| crystal | space group | case | theory | remark | result | measured |
|---|---|---|---|---|---|---|
| monoclinic TiZrPbCaO$_6$ | Pm | (010) biaxial strain, ε = +3% | DFT (PBEsol) | - | maximum first-shell Ti–neighbour separation r$_{max}$ 2.073 Å; (010) out-of-plane strain -2.310 % | - |
| tetragonal In$_2$Te$_5$ | I4/m | under uniaxial strain of +0.75% in the [001] direction | DFT (PBEsol) | - | V/N 33.4 Å³ per atom | unstrained In2Te5 (C2/c): volume = 35.19 Å³/atom (diffraction) |
| trigonal Al$_3$Pt$_2$ | P-3m1 | pressurized to 12 GPa | DFT (PBEsol) | - | N(E) within ~0.2 eV of E$_F$ 0.168 states/eV per atom | - |
| hcp Ag | P6$_3$/mmc | - | r2SCAN meta-GGA | - | V/N 17.4 Å³ per atom | volume = 17.81 Å³/atom (diffraction) |
| Au2CuGe3 | P-3m1 | - | DFT (PBE) | - | V/N 18.7 Å³ per atom | - |
| rhombohedral ZnGeN$_2$ | R3m | sheared by +2.25% between the [11-20] and [1-100] axes | DFT (PBE) | - | mean distance to the closest neighbouring atom 1.888 Å; shortest Zn nearest-neighbour distance 1.983 Å; maximum first-shell Zn–neighbour separation r$_{max}$ 2.120 Å | - |
| BiRuO3 | Pm-3m | - | DFT (PBEsol) | - | net spin moment 0.18 μ_B/atom | - |
| hexagonal SiO$_2$ | P6$_2$22 | - | AM05 | doubtful | direction-averaged hole mass m$_h$ (harmonic mean) 2.961 m0 | - |
| YGaN2 | P4/mmm | - | BLYP | doubtful | N(E) within ~0.2 eV of E$_F$ 0.154 states/eV per atom | - |
| trigonal ordered MoS$_{1.5}$Te$_{0.5}$ | P3m1 | - | r2SCAN+D3(BJ) | - | computed minimum direct band gap 0.908 eV | - |
| YPdZnAl | F-43m | on the lattice of ScPdZnAl | r2SCAN meta-GGA | - | N(E) within ~0.2 eV of E$_F$ 0.342 states/eV per atom; average band velocity magnitude at E$_F$ 6.258 10⁵ m/s | - |
| Pt2Mo-type Ni$_2$Mo | - | (001) biaxial strain, ε = +2% | PET-MAD-S 1.6 (machine-learned potential) | - | energy relative to the unstrained structure 12.39 meV atom⁻¹; average in-plane normal stress (+ tensile, − compressive) 7.963 GPa | - |
| RbLiTa2O6 | Pmm2 | -1% uniaxial strain along [100] | SCAN | doubtful | direction-averaged hole mass m$_h$ (harmonic mean) 1.636 m0 | - |
| ordered In$_{0.5}$Ga$_{0.5}$S | - | 2D form | HSE06 hybrid DFT | doubtful | valence band maximum below the vacuum level 7.09 eV | - |
| LiF$_2$ | - | 2D form | PBE+U | - | computed band-gap energy 0.00 eV | - |
| 1T-TiTe$_2$ | - | uniaxial [1-100] strain of +2.4%, laterally clamped | revPBE | - | computed band-gap energy 0.00 eV | unstrained TiTe2 (P-3m1): band gap = 0 eV (metallic, no gap) |
| monoclinic B$_6$N$_5$As | Cm | - | GFN1-xTB (tight binding) | without LO-TO splitting | highest phonon wavenumber at q = 0 (without LO–TO splitting) 1071 cm-1 | - |
| monoclinic ordered Mg$_{0.25}$Cd$_{0.25}$Zn$_{0.5}$Te | Pm | - | DFT (PBE) | - | electron effective mass 0.10 m0 | - |
| CrB | Cmcm | -1% uniaxial strain along [010] | PET-OMat-S (machine-learned potential) | without LO-TO splitting | highest phonon wavenumber at q = 0 (without LO–TO splitting) 821 cm-1 | - |
| rhombohedral HfBaO$_2$F$_2$ | R3m | - | r2SCAN meta-GGA | - | computed band-gap energy 5.02 eV | - |
| trigonal ordered InTe$_{0.5}$Se$_{0.25}$S$_{0.25}$ | P3m1 | ordered P3m1 structure with 12% unlike-atom pairs | PBE+D3(BJ) | - | D$_{calc}$ 5.438 g cm⁻³; mean distance to the closest neighbouring atom 2.724 Å; lattice parameter a 4.148 Å; c lattice constant 33.84 Å | - |
| orthorhombic ordered Sn$_{0.5}$Si$_{0.5}$O$_2$ | Cmmm | (001) biaxial strain, ε = +2.4% | DFT (PBEsol) | - | maximum first-shell O–neighbour separation r$_{max}$ 2.317 Å; (001) out-of-plane strain -1.467 % | - |
| trigonal MoAlN$_2$ | P-3m1 | - | DFT (PBEsol) | without LO-TO splitting | highest phonon wavenumber at q = 0 (without LO–TO splitting) 722 cm-1 | - |
| rhombohedral ordered ScGa$_{0.5}$Al$_{0.5}$O$_3$ | R3 | - | r2SCANh | - | computed minimum direct band gap 6.046 eV | - |
| cubic TiPbO$_3$ | - | - | PBEsol+U | doubtful | electron effective mass 0.73 m0 | - |
| hexagonal MoZrN$_2$ | P-6m2 | - | DFT (PBEsol) | - | lattice parameter a 2.979 Å; c lattice constant 5.579 Å; D$_{calc}$ 8.336 g cm⁻³; mean distance to the closest neighbouring atom 2.178 Å; shortest Zr nearest-neighbour distance 2.292 Å; maximum first-shell Zr–neighbour separation r$_{max}$ 2.292 Å | - |
| tetragonal MgAgCsSe$_2$ | P-4m2 | - | DFT (PBEsol) | doubtful | average ε$_∞$ 8.171; directionally averaged long-wavelength refractive index 2.859 | - |
| trigonal WNbS$_3$Se | P3m1 | (0001) biaxial strain, ε = -1.5% | rev-vdW-DF2 | - | (0001) out-of-plane strain 0.450 % | - |
| tetragonal GaSc$_3$YN$_5$ | I4mm | lattice parameters set to YSc$_3$InN$_5$ values | DFT (PBEsol) | doubtful: the gap is so narrow that the bands may be inverted | direction-averaged hole mass m$_h$ (harmonic mean) 0.387 m0 | - |
| trigonal H$_2$CdO$_2$ | P-3m1 | under biaxial strain of -2.4% in the (0001) plane, other dimensions fixed | HSE06@PBE | - | computed band-gap energy 3.33 eV | H2CdO2 (P-3m1): band gap = 4.45 eV (nanostructure, 40 nm, optical absorption) |
| TiSSe | - | sheet, on the lattice of SnSSe | HSE06 hybrid DFT | - | computed band-gap energy 1.14 eV | - |
| orthorhombic Ni$_5$Co$_5$HfCa | Cmm2 | uniaxial [010] strain of -3.6%, laterally clamped | DFT-LDA | - | N(E) within ~0.4 eV of E$_F$ 1.361 states/eV per atom; near-E$_F$ spin polarization -37.73 %; largest single-site spin moment (m$_{max}$) 1.242 μ_B; stress along the uniaxial loading direction (positive for tension) -11.89 GPa | - |